{"compound": "ordered Sr0.25Ca0.75O", "space_group": "R-3m", "method": "DFT-LDA", "theoretical bandgap energy [eV]": 3.28}
{"compound": "LiGaSe2 (lithium gallium selenide)", "space_group": "P-6m2", "method": "PBE+D3(BJ)", "remark": "doubtful", "c-axis lattice parameter [Å]": 16.04, "average of the 4 shortest interatomic distances from the Li site [Å]": 2.592}
{"compound": "HfTa2ZrSi4 (hafnium tantalum zirconium silicide)", "space_group": "Pmm2", "system": "+2% biaxial strain parallel to (001)", "method": "DFT (PBE)", "density of states within about 0.2 eV of the Fermi energy [states/eV per atom]": 0.437, "avg. in-plane stress (+ = tension) [GPa]": 4.174}
{"compound": "BeY3PS4", "space_group": "P-43m", "system": "on the lattice of BeSc3PS4", "method": "DFT (PBE)", "softest optical mode frequency at q = 0 (negative if unstable) [1/cm]": 43.19, "average high-frequency dielectric constant": 8.260}
{"compound": "Sn4As3 (tin arsenide)", "space_group": "R-3m", "method": "DFT (PBEsol)", "volume per atom [Å^3/atom]": 24.7, "measured": "volume = 24.76 Å³/atom (diffraction)"}
{"compound": "Al2NCl", "system": "atomically thin sheet, +1.5% in-plane biaxial strain", "method": "DFT (PBE)", "mean nearest-neighbour (NN) spacing [Å]": 1.960, "geometric thickness (center to center of the outermost atoms) [Å]": 5.615, "shortest N–neighbor distance in the first coordination shell [Å]": 1.831, "d_max from N to its first coordination shell [Å]": 1.850}
{"compound": "ordered In0.5Ga0.5N", "space_group": "Cm", "system": "+3% strain applied along the [001] axis", "method": "PET-OMat-S (machine-learned potential)", "elastic strain energy [meV atom⁻¹]": 8.865, "uniaxial stress σ (positive in tension) [GPa]": 6.907}
{"compound": "Pb2SnHgTe4 (lead tin mercury telluride)", "space_group": "Imm2", "method": "BLYP", "remark": "doubtful", "density of states within about 0.4 eV of the Fermi energy [states/eV per atom]": 0.255}
{"compound": "h-BN", "space_group": "P63/mmc", "system": "+0.75% biaxial strain in the (0001) plane", "method": "DFT-LDA", "elastic strain energy [meV atom⁻¹]": 3.313, "avg. in-plane stress (+ = tension) [GPa]": 8.208}
{"compound": "RuPdTiSi6", "space_group": "P3m1", "method": "MACE-MPA-0 (machine-learned potential)", "volume per atom [Å^3/atom]": 15.8}
{"compound": "AlCo6P4 (aluminum cobalt phosphide)", "space_group": "P-6m2", "method": "DFT (PBEsol)", "theoretical bandgap energy [eV]": 0.00}
{"compound": "8H-SiC", "method": "Vashishta (force field)", "volume per atom [Å^3/atom]": 10.3, "measured": "volume = 10.34 Å³/atom (8-layer polytype, diffraction)"}
{"compound": "SiO2", "space_group": "C2221", "system": "-1% biaxial strain parallel to (001)", "method": "DFT (PBEsol)", "theoretical smallest valence-to-conduction band gap at the same k-point [eV]": 5.731, "measured": "unstrained SiO2 (P42/mnm): optical gap = 8.75 eV (single crystal, 290 K, optical absorption threshold)"}
{"compound": "InScS2Te", "space_group": "Imm2", "method": "DFT (PBE)", "Hill-averaged shear modulus GH [GPa]": 4.85, "Hill-averaged Young's modulus [GPa]": 12.86}
{"compound": "SnGe", "space_group": "I-4m2", "system": "+1% biaxial strain in the (110) plane", "method": "DFT (PBE)", "lattice parameter a [Å]": 5.564, "c-axis lattice parameter [Å]": 3.112, "calculated density [g/cm^3]": 6.597, "mean nearest-neighbour (NN) spacing [Å]": 2.889, "shortest Ge–neighbor distance in the first coordination shell [Å]": 2.889, "d_max from Ge to its first coordination shell [Å]": 3.112}
{"compound": "Ga3InSeS3", "space_group": "P3m1", "method": "r2SCAN0", "theoretical smallest valence-to-conduction band gap at the same k-point [eV]": 3.015}